Within DFT-PBEsol, monoclinic SnPbSi (space group Cm) is found to have a volume of 31.0 Å³/atom.
rhombohedral InGaO3 (space group R-3) (-1.6% uniaxial deformation along [1-100]) was studied in DFT-PBE, where its volume equals 11.5 Å³/atom. Measurements on unstrained InGaO3 (P63/mmc) find a volume of 11.42 Å³/atom (diffraction).
NiZnNI (space group R3m) was studied in SevenNet-0 (machine-learned potential), where its volume equals 15.7 Å³/atom.
monoclinic Pt2CuAl5 (space group Pm) ((010)-plane biaxial strain: +1.5%) was studied in PET-OMAD-S (machine-learned potential), where its volume equals 14.7 Å³/atom.
Within PET-OMat-S (machine-learned potential), hexagonal Na2Pd3Ni3Ge4 (space group P6/mmm) (+1% uniaxial deformation along [0001]) is found to have a volume of 16.6 Å³/atom.
tetragonal RbK2Fe2F7 (space group I4/mmm) was studied in PBE+U, where its volume equals 16.2 Å³/atom.
trigonal Li2CaSnO4 (space group P-3m1) was studied in DFT (LDA), where its volume equals 12.6 Å³/atom.
Within MACE-MPA-0 (machine-learned potential), monoclinic MoIrGe2 (space group P21) ((001)-plane biaxial strain: -2.4%) is found to have a volume of 14.9 Å³/atom.
Within DFT-PBEsol, monoclinic IrNi3Si4 (space group Pm) is found to have a volume of 12.5 Å³/atom.
Pd3NiGe2Si2 (space group Pm) was studied in TPSS, where its volume equals 14.8 Å³/atom.
rhombohedral SnSi4C5 (space group R3m) (pressure: 3 GPa) was studied in GFN1-xTB (tight binding), where its volume equals 11.5 Å³/atom.
Within DFT-r2SCAN, Nd2O3 (space group P-3m1) is found to have a volume of 15.1 Å³/atom. In experiments on Nd2O3 (P321), the volume is 15.35 Å³/atom (diffraction).
ilmenite-type ZnSnO3 was studied in rigid-ion Morse (force field), where its volume equals 11.2 Å³/atom.
Within MACE-MPA-0 (machine-learned potential), tetragonal LaMnFeGe2 (space group I-4m2) is found to have a volume of 18.2 Å³/atom.
monoclinic ZrHfSiO6 (space group P2) was studied in MACE-MPA-0 (machine-learned potential), where its volume equals 21.2 Å³/atom.
tetragonal ScTaO4 (space group P-4m2) was studied in DFT-PBE, where its volume equals 10.8 Å³/atom.
trigonal Zr3Mo2AlN6 (space group P3m1) (+1.5% uniaxial deformation along [0001]) was studied in PET-OMAD-S (machine-learned potential), where its volume equals 10.7 Å³/atom.
Within CHGNet 0.3.0 (machine-learned potential), rhombohedral Mg5Zn2O7 (space group R-3m) is found to have a volume of 9.8 Å³/atom.
Within DFT-PBEsol, monoclinic Mg4ZrSiO8 (space group C2/m) is found to have a volume of 10.8 Å³/atom.
Within PET-MAD-S 1.6 (machine-learned potential), orthorhombic BiSc2F9 (space group Cmmm) is found to have a volume of 18.8 Å³/atom.
Within DFT-PBEsol, delafossite CuInO2 (space group R-3m) (+1.5% biaxial strain in the (11-20) plane) is found to have a volume of 13.8 Å³/atom. As measured, unstrained CuInO2 (R-3m) has a volume of 13.60 Å³/atom (diffraction).
Within MACE-MPA-0 (machine-learned potential), monoclinic Sc2GaAlO6 (space group Cm) (-0.5% uniaxial deformation along [100]) is found to have a volume of 11.0 Å³/atom.
EuGe2-type CaSi2 was studied in DFT (LDA), where its volume equals 20.3 Å³/atom. In experiments on CaSi2 (P-3m1), the volume is 22.25 Å³/atom (diffraction).
Within DFT-PBE, hexagonal FeCo2Ni (space group P-6m2) is found to have a volume of 11.1 Å³/atom.